First-principles data

Q: What does r²SCAN give for PtCr3P4 in Pm?
A: The V/N is 14.0 Å³ per atom.

Q: What does r2SCAN+rVV10 give for C4H9NO4S in Pc?
A: The V/N is 9.2 Å³ per atom.
As measured, it has a volume of 9.66 Å³/atom (133 K, diffraction).

Q: What does r²SCAN give for Sc5BiSe4 in Immm?
A: The V/N is 21.7 Å³ per atom.

Q: What does r²SCAN give for Ti4VN5 in C2/m?
A: The V/N is 9.4 Å³ per atom.

Task: estimate the r2SCAN+U result for U2Na2O5F2 in I4/mmm.
Answer: V/N 16.8 Å³ per atom

Q: What does r²SCAN give for AlRh4Mg3 in P4/mmm?
A: The V/N is 14.3 Å³ per atom.

Task: estimate the r2SCAN+rVV10 result for BiKP2S7 in P21/c.
Answer: V/N 24.2 Å³ per atom

Q: What does r²SCAN give for NbTi5C4 in C2/m?
A: The V/N is 12.3 Å³ per atom.

Task: estimate the r²SCAN result for In5RhMg8 in I-4.
Answer: V/N 22.8 Å³ per atom

Task: estimate the r2SCAN+U result for WO5P in Fddd.
Answer: V/N 12.6 Å³ per atom
In the lab, WO5P (Pna21) shows a volume of 13.67 Å³/atom (diffraction).

Q: What does r2SCAN+U+rVV10 give for FePdBr4 in I-4?
A: The V/N is 28.1 Å³ per atom.

Q: What does r2SCAN+U give for Sr2NiRuO6 in I4/m?
A: The V/N is 12.0 Å³ per atom.

Q: What does r²SCAN give for TiCrSe3 in P21/m?
A: The V/N is 20.8 Å³ per atom.

Q: What does r²SCAN give for Rh4WMg3 in P4/mmm?
A: The V/N is 14.6 Å³ per atom.

Task: estimate the r²SCAN result for Zn10Co3 in Fmm2.
Answer: V/N 13.2 Å³ per atom

Q: What does r2SCAN+rVV10 give for Bi5Au2Ca4 in P2/m?
A: The V/N is 27.9 Å³ per atom.

Task: estimate the r²SCAN result for SnLa2Si in P21/m.
Answer: V/N 29.1 Å³ per atom

Task: estimate the r²SCAN result for Rh6Ni2Mo in C2/m.
Answer: V/N 13.2 Å³ per atom

Task: estimate the r2SCAN+U result for MgV3S6O24 in P1.
Answer: V/N 12.8 Å³ per atom

Q: What does r2SCAN+rVV10 give for ScH2Cl3 in P63/mmc?
A: The V/N is 22.4 Å³ per atom.

Q: What does r2SCAN+rVV10 give for CdK2RbCl5 in Immm?
A: The V/N is 30.2 Å³ per atom.

Q: What does r²SCAN give for CsIn3 in I-4m2?
A: The V/N is 35.8 Å³ per atom.
Measurements on CsIn3 (I-4m2) find a volume of 34.77 Å³/atom (diffraction).

Task: estimate the r2SCAN+rVV10 result for UY2Rb2Te6 in C2/m.
Answer: V/N 39.7 Å³ per atom

Task: estimate the r²SCAN result for PdPb2F6 in Cmce.
Answer: V/N 16.2 Å³ per atom